With r2SCAN+rVV10, we obtain for As1 Cl5 Rb2 (No. 14) a V/N of 29.0 A^3/atom.
Calculations on hexagonal lanthanum chloride (spin-restricted) with r2SCAN+rVV10 yield a V/N of 26.3 A^3/atom.
With r2SCAN+rVV10, we obtain for zinc blende ZnSe (No. 216) a V/N of 22.4 A^3/atom. In experiments on it, the volume is 22.76 Å³/atom (diffraction).
Calculations on As4 S8 Si1 (No. 216) with r2SCAN+rVV10 yield a V/N of 21.8 A^3/atom.
Calculations on BaCa(CO3)2 (P21/m) with r2SCAN yield a V/N of 13.3 A^3/atom. Experiment gives BaCa(CO3)2 (P21/m) a volume of 13.32 Å³/atom (diffraction).
With r2SCAN+U, we obtain for MgFe2Cr3O8 (R3m) a V/N of 10.6 A^3/atom.
With r2SCAN, we obtain for rock salt zirconium monoboride a V/N of 14.8 A^3/atom.
Calculations on Sc2S3 (R-3c) with r2SCAN yield a V/N of 21.2 A^3/atom.
Calculations on C3 Mg2 Ti5 (No. 166) with PBEsol yield a V/N of 14.1 A^3/atom.
With r2SCAN, we obtain for S32 Zr23 (No. 1) a V/N of 20.3 A^3/atom.
With r2SCAN, we obtain for FeSi-type RuGe a V/N of 14.3 A^3/atom.
Calculations on aluminum diboride (AlB2) (No. 191) with r2SCAN yield a V/N of 8.5 A^3/atom.
With HSE06, we obtain for R-Nb2O5 (C2/m) a V/N of 13.9 A^3/atom. Measurements on Nb2O5 (C2/m) find a volume of 14.64 Å³/atom (diffraction).
Calculations on KCaP3O9 (P-6c2) with r2SCAN yield a V/N of 15.0 A^3/atom. Experimentally, it has a volume of 14.88 Å³/atom (293 K, diffraction).
Calculations on Bi2Zr2O7 (Fd-3m) with HSE06 yield a V/N of 13.9 A^3/atom.
Calculations on Sc3AsSe3 (I4132) (no spin) with r2SCAN+rVV10 yield a V/N of 22.9 A^3/atom.